Simulation summary

Task: estimate the GGA-PBEsol result for Gd2Mn2O7 (space group C2/m) (-1.2% uniaxial strain along [100]).
Answer: magnetization M 1.82 Bohr magnetons per atom

Task: estimate the r²SCAN result for Co3Pt7 (space group C2/m).
Answer: magnetization M 0.93 Bohr magnetons per atom

Q: What does GGA-PBEsol give for Co3B2 (space group P4/mbm) (at 6 GPa)?
A: The magnetization M is 0.13 Bohr magnetons per atom.

Task: estimate the DFT-LDA result for Na2FeGeS4 (space group C2) (spins 120° spiral).
Answer: magnetization M 0.00 Bohr magnetons per atom

Task: estimate the mTASK result for Mo2Ir3Co3 (space group Pm) (+1.5% uniaxial strain along [100]) (remark: doubtful).
Answer: magnetization M 0.46 Bohr magnetons per atom

Q: What does GGA-PBEsol give for EuMg2Ag4 (space group I4/mmm)?
A: The magnetization M is 1.00 Bohr magnetons per atom.

Task: estimate the r²SCAN result for Mn2Fe3Pt2Ni (space group Pmm2) (at 6 GPa) (remark: not the ground state).
Answer: magnetization M 2.30 Bohr magnetons per atom

Q: What does HSE give for Fe3Sn (space group Pm-3n)?
A: The magnetization M is 2.12 Bohr magnetons per atom.
In experiments on Fe3Sn (P63/mmc), the net moment is 1.7 μB/atom (at 2 K, by SQUID magnetometry, on a single crystal).

Q: What does r²SCAN give for CoPt6Sn (space group P4/mmm) (+1% biaxial strain in the (001) plane)?
A: The magnetization M is 0.47 Bohr magnetons per atom.

Q: What does SCAN+rVV10 give for FePt6Ni (space group P4/mmm) (+1% biaxial strain in the (001) plane)?
A: The magnetization M is 0.72 Bohr magnetons per atom.

Q: What does PBEsol+U give for LiFeSn2O6 (space group R3) (spins parallel)?
A: The magnetization M is 0.50 Bohr magnetons per atom.

Q: What does r2SCAN-L give for TiIn2AlO6 (space group R3) (+2% biaxial strain in the (0001) plane, other dimensions held)?
A: The magnetization M is 0.09 Bohr magnetons per atom.

Q: What does DFT-LDA give for U2Ni2In (space group P4/mbm) (+2.4% biaxial strain in the (001) plane, other dimensions held)?
A: The magnetization M is 0.43 Bohr magnetons per atom.

Q: What does N12 give for ZnMoCl6 (space group R-3)?
A: The magnetization M is 0.25 Bohr magnetons per atom.

Task: estimate the PBEsol+SOC result for K2NiF4-type K2MnF4.
Answer: magnetization M 0.71 Bohr magnetons per atom

Q: What does HSE give for CoPt3Ni4 (space group Imm2) (+2% biaxial strain in the (100) plane, other dimensions held)?
A: The magnetization M is 0.87 Bohr magnetons per atom.